- GeO8SiZr2 (space group Imm2): DFT (r2SCAN) calculated direct band gap 2.987 eV
- Mo2SeTe3 (space group P3m1): DFT-LDA calculated electronic band gap 0.6 eV
- YNiSb (space group F-43m): DFT-LDA compression modulus 110 GPa
- Au6SbAsO8 (space group P23): MACE-MPA-0 (machine-learned potential) mean atomic volume 16 A^3/atom
- Sb2Se3Y4 (space group P-43m): LAK (remark: doubtful: the gap is so narrow that the bands may be inverted) average electron effective mass 0.14 m_e
- berndtite (S2Sn) (space group P-3m1): PBE+D3(BJ)+SOC calculated electronic band gap 1.2 eV; vs expt.: band gap = 2.2 eV (298 K, direct)
- rutile ZnF2 (space group P42/mnm), +1.6% biaxial strain in the (001) plane: PBE0@PBE calculated electronic band gap 6.8 eV; vs expt.: unstrained ZnF2 (P42/mnm): band gap = 7.0 eV
- AsGa5P4 (space group Imm2), in the unit cell of Al5P4As: DFT (PBE) Voigt–Reuss–Hill shear modulus 49.10 GPa, Young's modulus E in the Hill approximation 120.5 GPa
- O5VW (space group Pmn2_1): DFT (r2SCAN) formation energy per atom -2.4 eV atom⁻¹
- AgGaOSe (space group Pmm2): PBE+D3(BJ) DOS within ~0.2 eV of EF 0.283 states/eV per atom, average band velocity magnitude at EF 5.551 10⁵ m/s
- CoNiO2 (space group R-3m), +1.5% strain applied along the [0001] axis: DFT (PBEsol) lattice parameter a 2.826 Å, length of lattice vector c 15.28 Å, density 7.054 g cm⁻³, average distance from each atom to its closest neighbor 2.061 Å, shortest Ni–neighbor distance in the first coordination shell 2.053 Å, d_max from Ni to its first coordination shell 2.053 Å
- BInSb2 (space group P3m1): PET-OMAD-S (machine-learned potential) compression modulus 56 GPa
- CoCuNi2 (space group P4mm), (001)-plane biaxial strain: -1%: DFT-LDA net magnetization 0.6 μB per atom
- perovskite F3MnRb: DFT-LDA lattice parameter a 4.138 Å, density 4.625 g cm⁻³, average distance from each atom to its closest neighbor 2.241 Å; vs expt.: a = 4.24 Å, density = 4.3 g/cm³ (298 K, X-ray density)
- RhCo3Si4 (space group R3), +2.4% biaxial strain in the (0001) plane: MACE-MPA-0 (machine-learned potential) mean atomic volume 12 A^3/atom
- CHfPbSn (space group P3m1): DFT (r2SCAN) mean atomic volume 22 A^3/atom
- HfO4Ti (space group P-4m2): SevenNet-0 (machine-learned potential) mean atomic volume 11 A^3/atom
- CuH2Li (space group P4/mmm): MACE-MPA-0 (machine-learned potential) compression modulus 68 GPa
- Cd3MgS3Se (space group R3m): PET-OMAD-S (machine-learned potential) (remark: without LO-TO splitting) highest optical phonon frequency at Γ 327 1/cm
- ZrW2 (space group Fd-3m): revPBE calculated electronic band gap 0.0 eV; vs expt.: band gap = 0 eV (a metal, no gap)
- Co2Mg11 (space group I-43m): SevenNet-l3i5 (machine-learned potential) Voigt–Reuss–Hill shear modulus 15.92 GPa, Young's modulus E in the Hill approximation 42.82 GPa, elastic constant C11 76.77 GPa, elastic constant C12 30.63 GPa, elastic constant C44 12.37 GPa, polycrystalline Poisson's ratio ν (Hill average) 0.345
- I2MoP2W (space group P-6m2), under an applied pressure of 2 GPa: PBE+D3(BJ) mean atomic volume 19 A^3/atom
- SrTiO3 (space group P4mm): HSEsol calculated direct band gap 3.803 eV; vs expt.: SrTiO3 (perovskite, Pm-3m): smallest direct gap = 3.75 eV (ellipsometry)
- CaCo2Mg9 (space group P6/mmm), -0.8% strain applied along the [1-100] axis: CHGNet 0.3.0 (machine-learned potential) mean atomic volume 22 A^3/atom